Simulation summary

## SrS, (001) film, about 15 Å thick, with Zn for the outermost Sr
LAK results
CBM depth below vacuum: 6.04 eV

## strontium selenate (Cmcm), (100) slab, 11.2 Å slab
r²SCAN results
CBM depth below vacuum: 3.15 eV

## Co2Ge3O8 (C2/m), (100) slab, 14.3 Å slab
HSE06 results
CBM depth below vacuum: 2.25 eV

## CrLiKO4 (I-4), (100) slab, 8.3 Å slab
r²SCAN results
CBM depth below vacuum: 3.98 eV

## Cd2Zn3Se5 (I-4m2), (100) surface, 4.1 Å film
LDA results
CBM depth below vacuum: 3.74 eV

## SrTiO3 (P21/m), (100) surface, 16.1 Å film
PBEsol results
CBM depth below vacuum: 2.23 eV
expt.: SrTiO3 (Pm-3m): electron affinity = 3.9 eV

## ZnSr2NAs (P21/m), (100) slab, 13.0 Å slab
HSE12s results
CBM depth below vacuum: 1.49 eV

## Ga3InP2As2 (Cm), (010) slab, 8.0 Å slab
BLYP+D3 results
CBM depth below vacuum: 3.51 eV

## Pb2CdSn2S5 (R-3m), (11-20) surface, 8.1 Å film
LDA results
CBM depth below vacuum: 3.80 eV

## CsAgTeCl6 (P312), (11-20) surface, 6.9 Å film
HSE06 results
CBM depth below vacuum: 4.00 eV

## Pb2Sn4S3Se3 (P2/m), (110) surface, 7.2 Å film
HSE06 results
CBM depth below vacuum: 4.23 eV

## sodium diselenide (P63/mmc), (11-20) slab, 4.7 Å slab
r²SCAN results
CBM depth below vacuum: 2.69 eV

## CdLiPSe4 (I-4), (100) slab, 9.3 Å slab
LDA results
CBM depth below vacuum: 3.93 eV

## Cs2VF4 (I4/mmm), (100) surface, 6.3 Å film
r²SCAN results
remark: not the ground state
CBM depth below vacuum: 0.67 eV

## LiKS (P4/nmm), (100) slab, 17.1 Å slab
r²SCAN results
CBM depth below vacuum: 1.17 eV

## MoWS2Te2 (P2/m), 2D sheet, 1-layer slab
optB88-vdW results
remark: doubtful
CBM depth below vacuum: 3.27 eV

## InCdSbSe (R3m), (11-20) slab, 6.7 Å slab
PBEsol results
CBM depth below vacuum: 4.13 eV

## Ga2GeTe (I-42d), (110) slab, 12.6 Å slab
r2SCAN+rVV10 results
CBM depth below vacuum: 4.03 eV

## BiCsSTe (R3m), (11-20) slab, 8.7 Å slab
sX-LDA results
CBM depth below vacuum: 2.47 eV

## γ-InSe (R3m), sheet, 1 layer
r2SCAN+rVV10 results
CBM depth below vacuum: 4.26 eV
expt.: InSe (layered, R3m): electron affinity = 4.45 eV (few layers)

## Bi2ScSbSe6, 2D sheet
PBEsol results
remark: doubtful
CBM depth below vacuum: 4.88 eV

## calcium peroxide, (001)-oriented slab, ca. 14 Å thick, outermost calcium exchanged for magnesium
HSE06 results
CBM depth below vacuum: 2.48 eV

## BiSF (P3m1), 2D sheet, number of layers: 2
HSE06+D3 results
remark: doubtful
CBM depth below vacuum: 5.64 eV

## LiH2N, Ni dopant on a Li site (Ni_Li) in a sheet, Ni doping level: 25%
HSE12s results
remark: doubtful
CBM depth below vacuum: 1.53 eV